monoclinic HfZr2TiSi4 in Pm / PET-OMat-S (machine-learned potential) / G_Hill: 88.10 GPa / Young's modulus E in the Hill approximation: 219.2 GPa
hexagonal boron phosphide in P6_3/mmc / LDA / G_Hill: 49.20 GPa / Young's modulus E in the Hill approximation: 121.4 GPa / relative energy vs. the P-6m2 polymorph: -2.13 meV per atom / Poisson's ratio (Hill): 0.234 [experimental value: BP (F-43m): shear modulus 136 GPa, Young's modulus 362 GPa (polycrystal, nanoindentation), Poisson's ratio 0.19]
Mo5B6 in Cmmm / SevenNet-0 (machine-learned potential) / G_Hill: 52.83 GPa / Young's modulus E in the Hill approximation: 148.5 GPa / Poisson's ratio (Hill): 0.405 / longitudinal sound velocity v_l (polycrystalline): 6.379 km s⁻¹ / S-wave velocity of the polycrystalline material: 2.547 km s⁻¹ / Θ_D (elastic): 397.4 K
monoclinic Zn2InAl3O8 in Cm / MACE-MPA-0 (machine-learned potential) / G_Hill: 46.40 GPa / Young's modulus E in the Hill approximation: 122.6 GPa